cubic Mg2Cu (Fm-3m, no. 225) by EAM (force field) → bulk elastic modulus 35 GPa
tetragonal Ca2TaO4 (I4/mmm, no. 139) by HSE → E_f -2.81 eV atom⁻¹
hexagonal NbMnC (P-62m, no. 189), constrained to the HfMnC lattice by r²SCAN → DOS within ~0.2 eV of EF 0.626 states/eV per atom
tetragonal Ba2PdCu3Ga4 (P-4m2, no. 115) by MS1 (remark: doubtful: it includes the strain energy of another functional's geometry) → E_f -0.37 eV atom⁻¹
GaAl4PAs4 (R3m), +3.38% shear strain between [1-100] and [11-20] by GGA-PBEsol → effective mass of electrons 0.34 m₀
triclinic C18H10Cl2 (P-1, no. 2), at 3 GPa by r2SCAN+D3(BJ) (remark: doubtful) → effective mass of electrons 4.49 m₀
cubic ZrCoCu4 (F-43m, no. 216) by GGA-PBEsol → DOS within ~0.2 eV of EF 0.839 states/eV per atom, spin polarization near the Fermi level -33.94 %, maximum spin magnetic moment on a single atom 0.746 μ_B
orthorhombic Ti5Ga (Cmmm, no. 65) by MACE-MPA-0 (machine-learned potential) → bulk elastic modulus 113 GPa
hexagonal YCoGe (P63/mmc, no. 194), constrained to the UCoGe lattice by GGA-PBEsol → ⟨dNN⟩ 2.631 Å, mean distance between the yttrium site and the 14 closest atoms 2.892 Å
orthorhombic Ga3BP4 (Amm2, no. 38) by HSE → calculated minimum vertical band gap 1.625 eV
tetragonal U2N2Te (I4/mmm, no. 139), +3.6% [100]/[001] shear strain by HSE → maximum spin magnetic moment on a single atom 1.534 μ_B
triclinic C38H52N2O2 (P-1, no. 2) by HISS → calculated band gap Eg 2.96 eV
hexagonal Ni7Ge (P-6m2, no. 187) by GGA-PBEsol → mean atomic volume 10.7 Å3/atom
InB6Sb7 (R3) by HSEsol → calculated band gap Eg 1.14 eV
orthorhombic PdAgCuS4 (Imma, no. 74), at 3 GPa by GGA-PBEsol (remark: doubtful: the average over energy may be far from the value at the Fermi level itself, and can even change the other way) → DOS within ~0.4 eV of EF 0.500 states/eV per atom
orthorhombic CSi5 (C222, no. 21), (010)-plane biaxial strain: +3% by HSE → calculated band gap Eg 0.54 eV
Mg2Ge3 (Pnnm) by HLE17 → DOS within ~0.2 eV of EF 0.318 states/eV per atom
trigonal rubidium lithium molybdate (P31c, no. 159), (0001)-plane biaxial strain: -0.5% by HSE → unit-cell parameter a 5.552 Å, unit cell dimension c 9.609 Å, density 3.268 g cm⁻³, ⟨dNN⟩ 1.950 Å, min. Li–1NN distance 1.932 Å, distance from lithium to the furthest atom in its first coordination sphere 1.942 Å
NiPt (Amm2), -0.5% uniaxial strain along [001] by GGA-PBEsol → net magnetic moment μ 0.54 μ_B/atom; vs experiment: unstrained Ni0.5Pt0.5 (alloy, Fm-3m): saturation moment per atom 0.22 μB (average moment per atom)
L12 TiPt3 (Pm-3m, no. 221) by TPSS → mean atomic volume 15.1 Å3/atom; vs experiment: volume 14.80 Å³/atom (diffraction)
monoclinic Ag2PbSiSe2Te2 (C2, no. 5) by HSE → E_f -0.31 eV atom⁻¹
trigonal Cd4HgZnTe6 (P3m1, no. 156), uniaxial [0001] strain of +2% by PET-OMat-S (machine-learned potential) → strain energy 2.454 meV per atom, tension-positive uniaxial stress 1.099 GPa
NiCr2S4 (Fd-3m) by PBEsol+DMFT → largest persistent d-electron local moment in the paramagnet 2.723 μ_B, largest unscreened (instantaneous) d-shell local moment 3.065 μ_B
rhombohedral Al4NPSb2 (R3m, no. 160) by r²SCAN → DOS within ~0.2 eV of EF 0.095 states/eV per atom